We ran DFT-LDA on LiPtTi4 (P4/mmm) (remark: doubtful: it includes the strain energy of another functional's geometry) and found that its formation energy is -0.22 eV/atom. We ran AM05 on AuSn (P6/mmm) (remark: without LO-TO splitting) and found that its highest zone-center phonon frequency is 147 cm-1. When Pt3NiCo2Sc6 (I4mm) is calculated with PET-OMat-S (machine-learned potential), the transverse speed of sound in a polycrystal is 2.104 km/s and the elastic Debye temperature is 275.2 K. When CaCsN3O6 (R3) is calculated with r2SCAN+D4, the lowest optical phonon at the zone centre (negative if imaginary) is 73.51 cm⁻¹, the mean electronic relative permittivity is 2.520, the long-wavelength refractive index (mean over directions) is 1.587 and the birefringence (extraordinary less ordinary index) is 0.015. We ran rVV10 on Ga3TeSe2 (Cm) and found that its bulk modulus is 28 GPa. We ran GGA-PBEsol on GaIrSc (P-6m2) and found that its resistivity times mean free path, ρλ (mean over directions) is 11.68 10⁻¹⁶ Ω m², its resistivity times mean free path, ρλ (in the basal plane) is 9.171 10⁻¹⁶ Ω m², its resistivity times mean free path, ρλ (along c) is 25.77 10⁻¹⁶ Ω m², its Poisson's ratio (Hill average) is 0.365, its longitudinal speed of sound in a polycrystal is 4.548 km/s and its transverse speed of sound in a polycrystal is 2.099 km/s. We ran GGA-PBEsol on Ti2VHfN4 (I4/mmm) (remark: not the ground state; doubtful) and found that its lowest optical phonon at the zone centre (negative if imaginary) is 137.3 cm⁻¹. When Cu2PtIn (I4/mmm) (on the lattice of Rh2PtIn) is calculated with HISS+SOC, the calculated band gap is 0.00 eV. When Al2GaInN4 (Amm2) is calculated with PET-OMAD-S (machine-learned potential), the volume is 11.9 Å³/atom. We ran r²SCAN on Pb4SSe2Te (P2/m) (+1.6% (001) biaxial strain, out-of-plane dimension fixed) and found that its energy relative to the unstrained cell is 5.144 meV/atom and its mean in-plane stress, positive in tension is 1.657 GPa. We ran GGA-PBEsol on Ga4CuAg (P4/mmm) and found that its formation energy is -0.05 eV/atom. When L12 Rh3V (under uniaxial strain of +1.5% in the [111] direction, other dimensions fixed) is calculated with PBEsol+DMFT, the largest lasting moment of a d shell in the paramagnet is 0.131 μB, the largest instantaneous moment of a d shell is 1.866 μB and the mass enhancement of the quasiparticles is 1.207. When Os2YLaGe2Si4 (Amm2) is calculated with HSE, the density of states within about 0.2 eV of the Fermi level is 0.308 states/eV per atom. When BeSe (F-43m) is measured, the electronic permittivity is 6.1. When zinc-blende BeSe (F-43m) is calculated with r²SCAN, the mean electronic relative permittivity is 5.570, the long-wavelength refractive index (mean over directions) is 2.360 and the birefringence (extraordinary less ordinary index) is 0.000. When Ru2GaP (P4/mmm) is calculated with GGA-PBEsol, the phonon-limited resistivity at 300 K is 6.3 μΩ cm. We ran PET-OMAD-S (machine-learned potential) on AlScN2 (Cmmm) and found that its bulk modulus is 219 GPa. We ran r²SCAN on AlIn2N3 (P3m1) (under biaxial strain of -1% in the (0001) plane) and found that its lowest optical phonon at the zone centre (negative if imaginary) is 70.47 cm⁻¹, its mean lattice thermal conductivity at 300 K is 60.91 W/(m K), its lattice thermal conductivity across the c axis at 300 K is 68.90 W/(m K), its lattice thermal conductivity along the c axis at 300 K is 44.94 W/(m K) and its mean lattice thermal conductivity at 300 K with a single isotope of each element is 61.38 W/(m K). When MgPt2Sc3 (P4/mmm) is calculated with DFT-LDA, the density of states within about 0.2 eV of the Fermi level is 0.734 states/eV per atom. When InAlO2 (I4mm) (-2% uniaxial strain parallel to [110]) is calculated with HSE06+BSE, the refractive index at 589 nm with excitons is 2.478. When nickel germanide (Pmmn) is calculated with GGA-PBEsol (remark: without LO-TO splitting), the highest zone-center phonon frequency is 249 cm-1. We ran PET-OMAD-S (machine-learned potential) on AlInSc2N4 (P3m1) (remark: without LO-TO splitting) and found that its highest zone-center phonon frequency is 715 cm-1. When CuC4N2H4Cl2 (C2/m) (at 1.5 gigapascals) is calculated with PBEsol+D3(BJ), the net magnetic moment is 0.08 μB/atom. When Tl2Al2SSe3 (P3m1) is calculated with PET-OMAD-S (machine-learned potential), the formation energy is -0.71 eV/atom. We ran r²SCAN on NiCaCN (P4/nmm) and found that its density of states within about 0.2 eV of the Fermi level is 0.307 states/eV per atom. We ran HSEsol on V (P6/mmm) and found that its density of states within about 0.2 eV of the Fermi level is 0.825 states/eV per atom and its mean Fermi velocity is 4.435 10⁵ m/s. We ran vdW-DF3-opt2 on AuAgLa2O6 (Pm) and found that its hole mass (harmonic mean over directions) is 2.177 m_e. In experiments on ZrN (Fm-3m), a = 4.577 Å (fcc) and the density is 7.3 g/cm³ (cubic, 293 K). We ran r²SCAN on rock-salt ZrN (Fm-3m) and found that its lattice constant a is 4.586 Å, its density is 7.246 g/cm³, its mean distance to the nearest neighbour is 2.293 Å, its shortest distance from Zr to its first shell of neighbours is 2.293 Å and its longest distance from Zr to its first shell of neighbours is 2.293 Å. When AgCs3F6 (P-1) (at 4 gigapascals) is calculated with GGA-PBEsol (remark: doubtful: the cells may be in different spin or electronic states, so their differences needn't come from the stated change), the lowest optical phonon at the zone centre (negative if imaginary) is 54.01 cm⁻¹. We ran GGA-PBEsol on Zr2S (P63/mmc) and found that its volume is 19.7 Å³/atom. When BeMg3P2O (P4/mmm) is calculated with r²SCAN (remark: doubtful: the gap is so narrow that the bands may be inverted), the hole mass (harmonic mean over directions) is 0.498 m_e. Measurements on BeLiAs (P4/nmm) find a volume of 14.57 Å³/atom (diffraction). When BeLiAs (P6_3mc) is calculated with BEEF-vdW, the volume is 13.5 Å³/atom. When BiZn2Ba4AsSb2 (Pm) is calculated with HSE, the volume is 35.1 Å³/atom.